DFT results

Q: What does r2SCAN+rVV10 give for CsSbSe$_2$ (No. 2)?
A: The volume is 35.5 Å³/atom.
Experimentally, CsSbSe2 (P21/c) has a volume of 35.65 Å³/atom (diffraction).

Q: What does DFT-r2SCAN give for Ti3NbN4 (Pm-3m)?
A: The elongation of the equilibrium shape is 1, the flatness of the equilibrium shape is 1, the share of the equilibrium shape on its main form of face is 100 %, the mean surface energy of the equilibrium shape is 1.49 J/m² and the formation energy of a 5 nm particle is -1.603 eV per atom.

Task: estimate the r2SCAN+rVV10 result for Sc$_2$TeS$_2$ (No. 71).
Answer: density 3.77 g/cm³, energy above competing phases 25 meV/atom and cohesive energy 5.35 eV/atom

Task: estimate the DFT-HSE06 result for Cs2ZnTe2 (Ibam).
Answer: theoretical band gap 2.92 eV

Task: estimate the DFT-r2SCAN result for Hf$_3$Sb$_2$N$_2$(0001) surface (No. 166).
Answer: surface energy 0.05 J/m2

Task: estimate the DFT-r2SCAN result for PdCu$_6$O$_8$(0 1 0) surface (No. 71).
Answer: work function 5.68 eV

Task: estimate the DFT-r2SCAN result for AlBe$_3$CuO$_5$ (No. 160).
Answer: theoretical band gap 2.69 eV

Q: What does DFT-r2SCAN give for WTa$_2$ScC$_4$ (No. 123)?
A: The theoretical band gap is 0.00 eV.

Task: estimate the r2SCAN+rVV10 result for Zr$_9$Sc$_4$S$_{24}$ (No. 12).
Answer: theoretical least direct gap 1.00 eV

Q: What does DFT-r2SCAN give for SnRu$_2$Tm$_2$(2 0 1) surface (No. 127)?
A: The adsorption energy of whole N2 in r2SCAN is -1.45 eV.

Q: What does r2SCAN+rVV10 give for Ac$_3$KTe$_4$ (No. 194)?
A: The formation energy is -1.75 eV/atom.

Task: estimate the DFT-HSE06 result for Li17N6H (P31m).
Answer: formation energy -0.39 eV/atom